Simulation summary

compound	space group	functional	remark	result	experiment
LaAgCdP2	P3m1	SCAN+rVV10	-	ΔHf -0.81 eV per atom	-
tetragonal Cu2ZnI4	P-42m	r2SCAN	-	calculated bandgap energy 1.82 eV	Cu2ZnI4 (I-42m): band gap 3.1 eV (film, optical absorption)
In3Al2P2Sb3	R3m	PET-OMAD-S (machine-learned potential)	without LO-TO splitting	top zone-centre optical mode 340 cm^-1	-
palmierite-type Ba3Nb2O8	-	HISS	-	calculated bandgap energy 6.91 eV	-